{"formula": "TiNb2Mo", "sg": "Fm-3m", "xc": "r²SCAN", "volume per atom [Å³/atom]": 17.0}
{"formula": "face-centered cubic Au", "measured": "volume = 16.88 Å³/atom (293 K, diffraction)", "xc": "PET-OMat-S (machine-learned potential)", "volume per atom [Å³/atom]": 17.9}
{"formula": "CaNb2Pt2", "sg": "I4/mmm", "xc": "PET-OMat-S (machine-learned potential)", "volume per atom [Å³/atom]": 20.8}
{"formula": "La2PtPdP2", "sg": "P-6m2", "xc": "HSE", "volume per atom [Å³/atom]": 21.0}
{"formula": "Sc4InAlN6", "sg": "C2/m", "xc": "r²SCAN", "volume per atom [Å³/atom]": 11.1}
{"formula": "ScCuSn", "sg": "P63mc", "xc": "r²SCAN", "volume per atom [Å³/atom]": 19.1}
{"formula": "W4Ru3", "sg": "R3m", "xc": "GGA-PBEsol", "volume per atom [Å³/atom]": 15.0}
{"formula": "MgZrRu4", "sg": "F-43m", "xc": "GGA-PBEsol", "volume per atom [Å³/atom]": 15.7}
{"formula": "Pb3Sn2S2Se3", "sg": "R3m", "xc": "r²SCAN", "volume per atom [Å³/atom]": 27.5}
{"formula": "ZrTa2W", "sg": "P4/mmm", "xc": "GGA-PBEsol", "volume per atom [Å³/atom]": 18.1}
{"formula": "ordered HgS0.5Se0.5", "sg": "I-42d", "xc": "Stillinger-Weber (force field)", "volume per atom [Å³/atom]": 26.6}
{"formula": "InFeB2O6", "sg": "R-3", "case": "+2% uniaxial strain along [11-20]", "xc": "MACE-MPA-0 (machine-learned potential)", "remark": "not the ground state", "volume per atom [Å³/atom]": 10.1}